DFT results

We ran DFT (PBEsol) on CdHgTe$_2$ (P4/nmm) (4 + 4 superlattice) and found that its cell volume per atom is 27.2 Å³ per atom. We ran r2SCAN meta-GGA on BaPdAgBiSb (P4/nmm) (1 + 1 superlattice) and found that its cell volume per atom is 26.7 Å³ per atom. We ran DFT (PBEsol) on Ni4AlGaSi2Ge4 (P1, No. 1) (1 + 1 superlattice) and found that its cell volume per atom is 13.8 Å³ per atom. When La2Lu2SiGeO (P4/mmm) (2 + 2 superlattice) is calculated with HSE12s, the cell volume per atom is 23.4 Å³ per atom. When Li$_2$PbPH (Cmcm) is calculated with DFT (PBEsol), the cell volume per atom is 15.3 Å³ per atom. We ran r2SCAN meta-GGA on TaAs2 (C2/m) and found that its cell volume per atom is 18.1 Å³ per atom. When VB (Pnma) is calculated with r2SCAN meta-GGA, the cell volume per atom is 9.0 Å³ per atom. As measured, VB (Cmcm) has a volume of 9.43 Å³/atom (diffraction). When NiAs-type SnCu (P63/mmc) is calculated with r2SCAN meta-GGA, the cell volume per atom is 18.6 Å³ per atom. Experiment gives it a volume of 19.33 Å³/atom (diffraction). When Nb$_2$MoRu$_4$Ag (P4/mmm) is calculated with DFT (PBEsol), the cell volume per atom is 15.0 Å³ per atom. We ran HISS on ZrTaSiGe$_3$ (Pmm2) (2 + 2 superlattice) and found that its cell volume per atom is 16.4 Å³ per atom. We ran DFT (PBEsol) on Ti$_6$TeS (Amm2) (1 + 1 superlattice) and found that its cell volume per atom is 16.3 Å³ per atom. We ran MACE-MPA-0 (machine-learned potential) on Mo$_2$C (P$\bar{3}$m1) and found that its cell volume per atom is 12.4 Å³ per atom.